{"compound": "Ga2AsBr", "space_group": "R3m", "system": "-0.5% biaxial strain in the (0001) plane", "method": "LDA", "energy relative to the unstrained cell [meV/atom]": 0.353, "mean in-plane stress, positive in tension [GPa]": -0.442}
{"compound": "trigonal In3PAs2", "space_group": "P3m1", "system": "ε_[0001] = -2%, uniaxial", "method": "PET-OMat-S (machine-learned potential)", "remark": "without LO-TO splitting", "highest zone-center phonon frequency [cm-1]": 298}
{"compound": "orthorhombic titanium orthosilicate", "space_group": "Cmmm", "system": "biaxial ε_∥ = +2%, (001) plane", "method": "r2SCAN", "volume [Å³/atom]": 9.4}
{"compound": "cubic niobium(IV) oxide", "space_group": "Fm-3m", "system": "external pressure of 6 GPa", "method": "PBE", "volume [Å³/atom]": 10.3, "experiment": "NbO2 (I41/a) at ambient pressure: volume 11.68 Å³/atom (diffraction)"}
{"compound": "tetragonal Cs2RbTaO8", "space_group": "I-42m", "method": "SevenNet-0 (machine-learned potential)", "volume [Å³/atom]": 19.4}
{"compound": "trigonal ScGe2SbSe5", "space_group": "P3m1", "method": "rev-vdW-DF2", "density [g/cm³]": 5.407, "mean distance to the nearest neighbour [Å]": 2.745, "lattice constant a [Å]": 3.961, "lattice constant c [Å]": 15.98, "mean distance from the Se site to its first shell of neighbours [Å]": 2.826}
{"compound": "rhombohedral Bi2Te2Se", "space_group": "R-3m", "system": "biaxial ε_∥ = -3%, (0001) plane", "method": "LDA", "volume [Å³/atom]": 30.7}
{"compound": "orthorhombic TaSbO5", "space_group": "Amm2", "system": "ε_[010] = -0.8%, uniaxial", "method": "SevenNet-l3i5 (machine-learned potential)", "energy relative to the unstrained cell [meV/atom]": 0.651, "uniaxial stress, positive in tension [GPa]": -1.825}